DFT results

Calculations on CaWO4 (calcium tungstate) (P2/c) with DFT (PBEsol) yield a minimum optical phonon frequency ω_min at the Γ point (imaginary modes negative) of 78.55 cm⁻¹, an average ε∞ of 4.224 and a n∞ (orientational average) of 2.055. Experimentally, CaWO4 (I41/a) has a refractive index of 1.92 (at 430 nm). Experimentally, CaWO4 (scheelite, I41/a) has an electronic permittivity of 3.75 (along c).
Calculations on B2PAs (Pmc21) (-1.2% biaxial strain in the (001) plane) with r2SCAN meta-GGA yield a computed band gap of 1.06 eV.
Calculations on NiAu2In (P4/mmm) with r2SCAN+rVV10 yield a density of states within about 0.2 eV of the Fermi energy of 0.527 states/eV per atom and a ⟨vF⟩ of 5.627 10⁵ m/s.
Calculations on ordered SrAl0.5In1.5 (Cm) with DFT (PBEsol) yield a polycrystalline P-wave velocity of 3.751 km/s, a polycrystalline transverse sound velocity of 2.183 km/s and a Debye temperature (elastic) of 238.4 K.
Calculations on HfSnPt2Se8 (P2/m) (-2.4% uniaxial strain along [100]) with rVV10 yield a cell volume per atom of 24.2 Å^3/atom.
With HSE06+D3, we obtain for Hf2SnS4Se2 (P-3m1) a cell volume per atom of 24.1 Å^3/atom.
Calculations on CrAg3Se4 (P-43m) with PET-OMat-S (machine-learned potential) yield a K0 of 19 GPa.
With HISS, we obtain for ordered In0.75Ga0.25As (P-4m2) a computed direct gap Eg,dir of 0.799 eV. Experiment gives In0.75Ga0.25As (alloy, F-43m) a band gap of 0.57 eV (13 K, photoluminescence).
With AM05, we obtain for MgCa2Pt2 (Immm) a density of states within about 0.2 eV of the Fermi energy of 0.409 states/eV per atom.
With HSE06 hybrid DFT, we obtain for ZrNbVW (F-43m) a computed band gap of 0.00 eV.
With SevenNet-l3i5 (machine-learned potential), we obtain for Mg2Sc2Si2O (I4/mmm) a Voigt–Reuss–Hill shear modulus of 36.79 GPa, a Young's modulus E in the Hill approximation of 93.84 GPa, an elastic stiffness coefficient c11 of 148.8 GPa, an elastic stiffness coefficient c12 of 46.93 GPa, an elastic stiffness coefficient c13 of 33.30 GPa and an elastic stiffness coefficient c33 of 110.9 GPa.
Calculations on hexagonal lithium peroxide (P63/mmc) (-1% (11-20) biaxial strain) with r2SCAN meta-GGA yield a minimum optical phonon frequency ω_min at the Γ point (imaginary modes negative) of 139.0 cm⁻¹, an average ε∞ of 2.895 and a n∞ (orientational average) of 1.701.
With r2SCAN meta-GGA, we obtain for SnGe (P-3m1) (at 1 GPa) a minimum optical phonon frequency ω_min at the Γ point (imaginary modes negative) of 37.42 cm⁻¹.
Calculations on InAu2Bi (P1) with HSE06 hybrid DFT (remark: doubtful: it relaxed to a cell whose proportions differ from the given one's by over 8%) yield a cell volume per atom of 22.9 Å^3/atom.
With HLE17, we obtain for Sr4O3F2 (C2/m) (remark: doubtful) a mh* (harmonic average over directions) of 2.660 m0.
With sX-LDA, we obtain for PbCd2SSe2 (P3m1) a computed direct gap Eg,dir of 1.305 eV.
With r2SCAN+rVV10, we obtain for La2NiSb (Amm2) a density of states within about 0.2 eV of the Fermi energy of 0.882 states/eV per atom and a ⟨vF⟩ of 2.247 10⁵ m/s.
Calculations on ordered Sn0.5Si0.5O2 (P2/c) with DFT (PBEsol) yield a low-frequency dielectric constant of 13.2.
Calculations on Ta2Si (ditantalum silicide) (I4/mcm) (-3% (001) biaxial strain) with r2SCAN+rVV10 yield a computed band gap of 0.00 eV. Experiment gives unstrained Ta2Si (I4/mcm) a band gap of 0 eV (metallic, no gap).
Calculations on ZrAl2 (zirconium dialuminide) (P6/mmm) (-4.5% strain along [1-100], no Poisson relaxation) with DFT (PBEsol) yield a computed band gap of 0.00 eV. In the lab, unstrained ZrAl2 (P63/mmc) shows a band gap of 0 eV (a metal, no gap).
With DFT (PBEsol), we obtain for Sc2InGaN4 (R3m) a low-frequency dielectric constant of 47.8.
With r2SCAN meta-GGA, we obtain for Rb3K3OSe2 (Fmm2) a mh* (harmonic average over directions) of 0.841 m0.
With rMS-RPBEl, we obtain for BaCu2Al (C2/m) a cell volume per atom of 23.3 Å^3/atom.
With DFT (PBEsol), we obtain for GeSi2 (P-3m1) ((0001) plane strained biaxially by +1%, remaining dimensions unchanged) a computed direct gap Eg,dir of 0.957 eV.
Calculations on Ta5Pt (C2/m) (+1.5% (100) biaxial strain) with EAM (force field) (remark: without LO-TO splitting) yield a highest optical phonon frequency at Γ of 158 cm⁻¹.
Calculations on YRhCoP2 (I-4m2) (with the lattice vectors of CaRhCoP2) with HSE06 hybrid DFT (remark: without LO-TO splitting) yield a highest optical phonon frequency at Γ of 412 cm⁻¹.
Calculations on Na2TeO3 (sodium tellurite) (P321) with r2SCAN meta-GGA yield a minimum optical phonon frequency ω_min at the Γ point (imaginary modes negative) of -52.13 cm⁻¹, an average ε∞ of 2.954, a n∞ (orientational average) of 1.719 and an optical anisotropy Δn (ne − no) of -0.096.
Calculations on YHfB4 (P6/mmm) (SL with (m, n) = (2, 2)) with r2SCAN meta-GGA yield a cell volume per atom of 10.9 Å^3/atom.
With B1WC, we obtain for Al2B3N5 (Imm2) a computed direct gap Eg,dir of 4.500 eV.
With r2SCAN meta-GGA, we obtain for Cu3Pd (R-3m) (remark: without LO-TO splitting) a highest optical phonon frequency at Γ of 260 cm⁻¹.
With PET-OMAD-S (machine-learned potential), we obtain for Ta4Au (I4/m) a K0 of 189 GPa.
Calculations on KPbSeI (R3m) with r2SCAN meta-GGA (remark: without LO-TO splitting) yield a highest optical phonon frequency at Γ of 137 cm⁻¹.